DFT results

Task: estimate the PBE+D3(BJ) result for SnPtS4 in P2/m.
Answer: volume 20.1 Å³ per atom

Q: What does AM05 give for ordered NbAs0.5P0.5 in Imm2 (+2% (001) biaxial strain)?
A: The volume is 16.7 Å³ per atom.

Q: What does WC give for beta-Ti3Au?
A: The volume is 16.1 Å³ per atom.
As measured, Ti3Au (Pm-3n) has a volume of 16.54 Å³/atom (diffraction).

Q: What does DFT-PBE give for Y3Sc4N7 in C2/m (C2/m order with 43% unlike pairs)?
A: The volume is 12.9 Å³ per atom.

Q: What does MEAM (force field) give for aluminum nitride (uniaxial strain ∥ [11-20]: +0.8%)?
A: The volume is 10.5 Å³ per atom.
Experimentally, unstrained AlN (P63mc) has a volume of 10.43 Å³/atom (diffraction).

Task: estimate the r²SCAN+rVV10 result for ordered Sn0.5Ge0.5Te in P4mm.
Answer: volume 30.5 Å³ per atom

Task: estimate the MACE-MPA-0 (machine-learned potential) result for ordered Zn0.5Cd0.5Ga0.5Al1.5O4 in R3m.
Answer: volume 10.5 Å³ per atom

Task: estimate the PET-OMat-S (machine-learned potential) result for beryllia in P42/mnm (-2% (001) biaxial strain).
Answer: volume 7.1 Å³ per atom
As measured, unstrained BeO (P42/mnm) has a volume of 6.97 Å³/atom (diffraction).

Task: estimate the PET-OMAD-S+D3(BJ) (machine-learned potential) result for MgZn2O3 in Cmc21 (+1% (010) biaxial strain).
Answer: volume 11.7 Å³ per atom

Q: What does DFT-PBE give for ordered Mg0.25Hg0.75O in Pm (at 2 GPa)?
A: The volume is 16.4 Å³ per atom.

Q: What does DFT-PBE give for Pt4Zn3Ge3 in P2/m?
A: The volume is 17.0 Å³ per atom.

Task: estimate the bond-order (force field) result for ZnTe in P63mc (at 4 GPa).
Answer: volume 25.9 Å³ per atom
As measured, ZnTe (F-43m) at ambient pressure has a volume of 28.22 Å³/atom (diffraction).

Q: What does DFT-PBE give for ordered SnZr0.5Ti0.5O3 in P4mm?
A: The volume is 14.2 Å³ per atom.

Task: estimate the DFT-PBEsol result for sodium aurate in P-3m1.
Answer: volume 13.5 Å³ per atom

Task: estimate the DFT-PBEsol result for CoAgAl2 in P4/mmm.
Answer: volume 13.7 Å³ per atom

Task: estimate the PET-OMat-S (machine-learned potential) result for wurtzite gallium antimonide.
Answer: volume 30.0 Å³ per atom

Q: What does PBE+U give for K2V5O10 in P1?
A: The volume is 14.8 Å³ per atom.

Q: What does DFT-PBE give for Li2AgSb in Cmcm (+2.4% biaxial strain in the (001) plane)?
A: The volume is 21.5 Å³ per atom.
Measurements on unstrained Li2AgSb (F-43m) find a volume of 17.83 Å³/atom (diffraction).

Task: estimate the SevenNet-0 (machine-learned potential) result for Cr3Hf2ZrN6 in Amm2 (at 4 GPa).
Answer: volume 10.3 Å³ per atom

Q: What does PBE+D3(BJ) give for PtS2 in P-3m1?
A: The volume is 17.3 Å³ per atom.
Experiment gives it a volume of 18.26 Å³/atom (diffraction).

Task: estimate the rSCAN result for PbTe in P63/mmc.
Answer: volume 43.2 Å³ per atom
In experiments on PbTe (Fm-3m), the volume is 33.61 Å³/atom (298 K, diffraction).

Task: estimate the DFT-PBEsol result for CuTiO2 in R-3m (+1.5% biaxial strain in the (0001) plane).
Answer: volume 11.2 Å³ per atom

Q: What does DFT-PBE give for ordered Ga1.5Al0.5O3 in Cm (uniaxial strain ∥ [001]: +1.5%)?
A: The volume is 10.7 Å³ per atom.

Q: What does PET-OMat-S (machine-learned potential) give for ruthenium metal (at 2 GPa)?
A: The volume is 13.7 Å³ per atom.
As measured, Ru (P63/mmc) at ambient pressure has a volume of 13.55 Å³/atom (diffraction).